crystal  space group  system  method  remark  result  measured
Gd2O3  P-1, no. 2  -  DFT (r2SCAN)  -  G-modulus 56 GPa; elastic modulus 148 GPa  Gd2O3 (C2/m): shear modulus 58.8 GPa (polycrystal, room-temperature moduli extrapolated linearly to zero porosity); Gd2O3 (phase not stated): Young's modulus 124 GPa (ceramic, containing about 2% Tb, sintered at 1500 C)
FeAsO4  Pbcn  -  r2SCAN+U  -  G-modulus 107 GPa; elastic modulus 271 GPa  -
SiC2N4  Pn-3m, no. 224  (221) surface  r2SCAN+rVV10  may be polar  E_surf 1.32 J/m2  -
TiHfO4  P2/c, no. 13  -  DFT (r2SCAN)  -  theoretical energy band gap 3.54 eV  TiHfO4 (orthorhombic, Pbcn): optical gap 3.42 eV (film, annealed, indirect allowed transition, XPS Hf:Ti 0.38:0.62, optical absorption)
GeAsTe3  R3m, no. 160  -  r2SCAN+rVV10  -  bulk elastic modulus 36 GPa  -
MgCeSbN  P4/nmm, no. 129  -  a photodiode's simulation (drift-diffusion, with HSE06's gap and carriers and r2SCAN's spectrum)  -  photodiode cut-off frequency 5.89 GHz; product of 3 dB bandwidth and QE 5.89 GHz; saturation current density J_sat 819.3 A/cm²; quantum efficiency under 850 nm illumination 100 %  -
HgMg3Te4  P-43m, no. 215  temperature: 300  Boltzmann equation in r2SCAN+rVV10  -  lattice thermal conductivity (κxx + κyy + κzz)/3 at room temperature (r2SCAN, BTE) 2.23 W/mK; lattice thermal conductivity along the least conductive direction at room temperature (BTE, r2SCAN) 2.23 W/mK; ratio of maximum to minimum directional lattice thermal conductivity at room temperature from the Boltzmann transport equation with the r2SCAN functional 1.00; mean relative phonon linewidth at room temperature (dispersion-corrected r2SCAN) 1.9 %; relative coherence contribution to the lattice thermal conductivity at room temperature (BTE, r2SCAN) 3.88 %  -
Mg10N  P-3m1, no. 164  (0001) surface  DFT (r2SCAN)  -  E_surf 0.34 J/m2  -